formula & symmetry & case & theory & average volume per atom [Å³ per atom] & measured \\
\hline
zirconium dialuminide (ZrAl$_2$) & P6/mmm & - & GGA-PBE & 18.1 & - \\
ordered Cd$_{0.5}$Zn$_{0.5}$Te & P-4m2 & - & Stillinger-Weber (force field) & 31.1 & - \\
AlBAs2 & P3m1 & - & GGA-PBEsol & 18.1 & - \\
AlIn$_2$P$_2$Sb & P3m1 & - & PET-OMAD-S (machine-learned potential) & 26.3 & - \\
ordered AlP$_{0.5}$As$_{0.5}$ & P-4m2 & under biaxial strain of +3% in the (001) plane & RPBE & 23.3 & - \\
Ruddlesden-Popper Ba2SnO4 & I4/mmm & +0.8% uniaxial strain along [001] & PET-OMat-S (machine-learned potential) & 17.2 & unstrained Ba2SnO4 (I4/mmm): volume 16.17 Å³/atom (diffraction) \\
Mg$_2$SrN$_2$ & P-3m1 & under biaxial strain of -0.8% in the (0001) plane & GGA-PBEsol & 14.1 & - \\
zinc-blende BP & F-43m & -3% biaxial strain in the (111) plane & PET-MAD-S 1.6 (machine-learned potential) & 11.1 & unstrained BP (F-43m): volume 11.77 Å³/atom (diffraction) \\
InNaF$_2$ & R-3m & - & GGA-PBEsol & 15.2 & - \\
B1 magnesium sulphide & - & +3% [001] uniaxial strain & revPBE+D3(BJ) & 17.1 & unstrained MgS (Fm-3m): volume 17.61 Å³/atom (diffraction) \\
MoVTa$_2$C$_2$ & P3m1 & - & MACE-MPA-0 (machine-learned potential) & 12.8 & - \\
vacancy-ordered double perovskite rubidium hexabromotellurate(IV) & - & - & r²SCAN & 35.6 & - \\